tetragonal Co2PdZn2 (space group P41212) by DFT (r2SCAN) -> mass density 9.25 g/cc, decomposition energy (negative if stable) 127 meV per atom, E_coh per atom 3.44 eV per atom, DOS(E_F) 0.66 per eV per atom
NbSiO4 (space group P21) by DFT (r2SCAN) -> mass density 3.98 g/cc, decomposition energy (negative if stable) 48 meV per atom, E_coh per atom 6.60 eV per atom
monoclinic CdZn2S3 (space group Cc) by hybrid DFT (HSE06) -> computed energy gap 2.82 eV
orthorhombic CaAg2WS4 (space group Pma2) by DFT (r2SCAN) -> magnetic moment 0.00 μB per atom
trigonal ordered Hg0.6Cd0.4Te (space group P3221) by DFT (r2SCAN) -> magnetic moment 0.00 μB per atom
tetragonal FeSe2 (space group I-42d) by DFT (r2SCAN) -> bulk modulus 18 GPa [expt.: FeSe2 (marcasite-type orthorhombic, Pnnm): bulk modulus = 114.1 GPa (single crystal, 300 K, single-crystal X-ray microdiffraction in diamond anvil cell)]
β-Ca2SiO4 (space group P21/c) by DFT (r2SCAN) -> cell volume per atom 12.3 Å³/atom [expt.: volume = 12.38 Å³/atom (diffraction)]
orthorhombic KNaMoO4 (space group Pnma) by hybrid DFT (HSE06) -> computed energy gap 6.36 eV
Ba2TiSiO6 (space group R-3m) by DFT (r2SCAN) -> enthalpy of formation -3.20 eV per atom
FrNdCdPo3 (space group Cmcm), (010) surface by r2SCAN+rVV10 (remark: may be polar) -> surface energy 0.40 J m⁻²
Mn4IrAl (space group Amm2) by r2SCAN, by a search for non-collinear orders -> total magnetic moment allowing for noncollinear order 2.26 μB per formula unit
Mg2PN3 (space group Cmc21) by DFT (r2SCAN) -> bulk modulus 162 GPa